## TiMnCo4Sn2 (space group P4/nmm)
SevenNet-0 (machine-learned potential) results
cell volume per atom: 13.8 A^3/atom

## Li2CdPbO4 (space group Cmmm)
PBEsol results
total energy with respect to the P2/m-ordered phase: 23.30 meV atom⁻¹

## TiMnAs (space group P-62m), spins up-up-down
PBEsol results
magnetic moment per atom: 0.07 Bohr magnetons per atom

## TaMo4Ni (space group P3m1)
r2SCAN results
computed band-gap energy: 0.00 eV

## Nb2CSe2 (space group P-3m1)
rVV10 results
E_form: -0.76 eV per atom

## CuCo5 (space group Cmmm)
PBEsol results
density of states N(E) averaged over approximately E_F ± 0.2 eV: 1.032 states/eV per atom
near-E_F spin polarization: -68.35 %
isotropic shear modulus μ (Hill approximation): 103.6 GPa
Young's modulus E in the Hill approximation: 269.6 GPa
maximum local spin moment: 1.690 μB
Poisson's ratio ν_H in the Hill approximation: 0.301

## NpPt2 (space group Fd-3m)
PET-OMat-S (machine-learned potential) results
cell volume per atom: 19.0 A^3/atom

## Cu2Ag (space group C2/m)
PET-OMat-S (machine-learned potential) results
bulk modulus: 119 GPa

## CoPt5 (space group P4/mmm)
LDA results
density of states N(E) averaged over approximately E_F ± 0.2 eV: 1.487 states/eV per atom
near-E_F spin polarization: -6.27 %
maximum local spin moment: 1.856 μB
orbital magnetic moment μ_L of the most magnetic species: 0.059 μB

## C12H16Cl2CuN4O2 (space group P-1)
rVV10 results
cell volume per atom: 9.8 A^3/atom
measured: volume 10.06 Å³/atom (123 K, diffraction)

## FeCoNi2 (space group Pmm2), +1.5% shear, axes [001] and [100]
vdW-DF-C09 results
magnetic moment per atom: 1.36 Bohr magnetons per atom

## Ag2CdPbSSe3 (space group Amm2)
PBEsol results
density of states N(E) averaged over approximately E_F ± 0.4 eV: 0.470 states/eV per atom